| compound | space group | method | unit-cell parameter a [Å] | b-axis length [Å] | c-axis lattice parameter [Å] | expt. |
|---|---|---|---|---|---|---|
| Rb2CuVS4 (rubidium copper vanadium sulfide) | Fddd | r²SCAN | 5.425 | 13.437 | 23.604 | a = 5.448, b = 13.31, c = 23.431 Å (293 K, diffraction, on the paper's own axes) |
| BaHgS2 (barium mercury sulfide) | Pmc21 | r²SCAN0 | 4.231 | 14.463 | 7.388 | a = 4.217, b = 14.409, c = 7.335 Å (296 K, diffraction, on the paper's own axes) |